According to GGA-PBE, tetragonal RuPrSi (P4/nmm) (remark: 4f moments left out) has a total magnetic moment per atom of 0.00 μ_B/atom.
At the r²SCAN level, O4 Os1 V1 (I41md) shows a mass density of 8.28 g/cm^3, an energy above the convex hull of competing phases of -16 meV atom⁻¹ and a cohesive energy per atom of 5.89 eV per atom.
At the GGA-PBEsol level, Ca2O3(BrO3)3 (P1) shows a mass density of 3.45 g/cm^3.
At the r²SCAN level, orthorhombic AlAuK$_{2}$As$_{2}$ (Ibam) shows a mass density of 5.04 g/cm^3, an energy above the convex hull of competing phases of 107 meV atom⁻¹ and a cohesive energy per atom of 2.95 eV per atom.
At the r²SCAN level, LiAuF6 (P-31c) shows an atomic volume of 12.0 A^3/atom.
Measurements on Cd2Ba3As4 (C2/m) find a volume of 29.56 Å³/atom (296 K, diffraction). According to r²SCAN, monoclinic Cd$_{2}$Ba$_{3}$As$_{4}$ (C2/m) has an atomic volume of 30.0 A^3/atom.
At the r²SCAN level, hexagonal Mn$_{3}$Ti$_{3}$BP$_{2}$ (P$\bar{6}$2m) (NSP calculation) shows a compression modulus of 231 GPa.
According to r²SCAN, NiAs-type CrSb has a total magnetic moment per atom of 0.00 μ_B/atom.
Experiment gives BaAg2GeS4 (I-42m) a density of 4.898 g/cm³ (tetragonal, calculated from X-ray cell). At the r2SCAN+rVV10 level, tetragonal BaAg$_{2}$GeS$_{4}$ (I$\bar{4}$2m) shows a mass density of 4.95 g/cm^3, an energy above the convex hull of competing phases of -31 meV atom⁻¹ and a cohesive energy per atom of 4.05 eV per atom.
At the GGA-PBE level, tetragonal ZnH$_{2}$P$_{2}$O$_{5}$ (I4$_{1}$) shows a total magnetic moment per atom of 0.00 μ_B/atom.
According to r²SCAN, monoclinic Ir$_{2}$Mn$_{6}$N (C2/m) has a mass density of 10.36 g/cm^3, an energy above the convex hull of competing phases of 35 meV atom⁻¹, a cohesive energy per atom of 4.68 eV per atom and a total density of states (TDOS) at E$_{F}$ of 0.45 per eV per atom.
According to GGA-PBE, tetragonal Mn$_{3}$Sb (I4/mmm) has a total magnetic moment per atom of 0.27 μ_B/atom.
Experimentally, TiCaO3 (Pnma) has a bulk modulus of 177 GPa (perovskite, adiabatic). At the r²SCAN level, orthorhombic perovskite TiCaO$_{3}$ shows a compression modulus of 191 GPa.
At the r2SCAN+U level, monoclinic PdMnTl$_{2}$Cl$_{6}$ (C2) shows a mass density of 5.26 g/cm^3 and an energy above the convex hull of competing phases of 19 meV atom⁻¹.
According to r²SCAN, orthorhombic ThCuTlSe$_{3}$ (Cmcm) has a reaction energy for release of solid selenium of 1.05 eV per Se atom and a first-step mass loss due to Se release of 5.4 %.
At the GGA-PBE level, triclinic Ni$_{3}$CoLaB$_{4}$ (P$\bar{1}$) shows a calculated bandgap of 0.00 eV.